With MACE-MPA-0 (machine-learned potential), we obtain for ZnPd₃Mg₂ (space group P4/mmm) (remark: doubtful: it relaxed to a cell whose proportions differ from the given one's by over 8%; without LO-TO splitting) a highest-frequency Γ mode without LO–TO splitting of 271 cm⁻¹.
Calculations on K₂Cs₂OIBr (space group I4mm) with HSE06 yield a ΔE_f of -1.51 eV atom⁻¹.
Calculations on BiLi₄RbCsSb (space group Pmm2) with vdW-DF2 (remark: without LO-TO splitting) yield a highest-frequency Γ mode without LO–TO splitting of 364 cm⁻¹.
With DD-r2SCANH, we obtain for CsK3H4 (space group I4/mmm) a computed band gap E_g of 5.28 eV.
With LDA, we obtain for BiCoS (space group Pmn2₁) (remark: without LO-TO splitting) a highest-frequency Γ mode without LO–TO splitting of 355 cm⁻¹.
With rVV10, we obtain for 2H-tungsten diselenide (space group P6₃/mmc) (under +2.4% shear between [11-20] and [1-100]) an E_strain of 2.636 meV per atom and a shearing stress of 1.633 GPa.
With PBEsol, we obtain for T′-lanthanum cuprate (space group I4/mmm) (under biaxial strain of -1.5% in the (100) plane) a cell volume per atom of 13.8 Å3/atom. Experimentally, unstrained La2CuO4 (Cmce) has a volume of 13.63 Å³/atom (diffraction).
Calculations on YBaNO (space group P4/mmm) with TM yield a cell volume per atom of 18.0 Å3/atom.
Calculations on ZnBa₂Ge (space group Fm-3m) with HSE06 yield a lowest zone-centre optic mode frequency (negative when imaginary) of 66.27 cm⁻¹.
With r2SCAN, we obtain for Al₉Mo₂Ti (space group Fmmm) a N(E) within ~0.4 eV of E_F of 0.343 states/eV per atom.
Calculations on titanium arsenide (TiAs) (space group P-6m2) (under biaxial strain of -1% in the (0001) plane) with LDA yield a N(E) within ~0.2 eV of E_F of 1.024 states/eV per atom, an average Fermi velocity of 2.343 10⁵ m/s, a spin polarization ratio near the Fermi energy of -13.58 %, a maximum atom-resolved spin moment of 0.615 Bohr magnetons, an E_strain of 1.924 meV per atom and an average in-plane normal stress (+ tensile, − compressive) of -1.613 GPa.
With HSE06, we obtain for ZnBeSeTe (space group R3m) a computed minimum direct band gap of 2.422 eV.
With AK13, we obtain for Tl₂HSI (space group P4mm) an electron effective mass of 0.59 m_e.
With PBEsol, we obtain for CdLaSi (space group P6₃/mmc) a N(E) within ~0.2 eV of E_F of 0.834 states/eV per atom, a G_VRH of 46.43 GPa, a Young's modulus E in the Hill approximation of 115.2 GPa, a c11 of 160.2 GPa, a c12 of 50.86 GPa and a c13 of 49.87 GPa.
Calculations on AlYSe₃ (space group R3m) (lattice parameters set to BiAlSe₃ values) with LDA yield a computed minimum direct band gap of 1.814 eV.
With PBEsol, we obtain for LuScInF7 (space group Amm2) a ΔE_f of -3.50 eV atom⁻¹.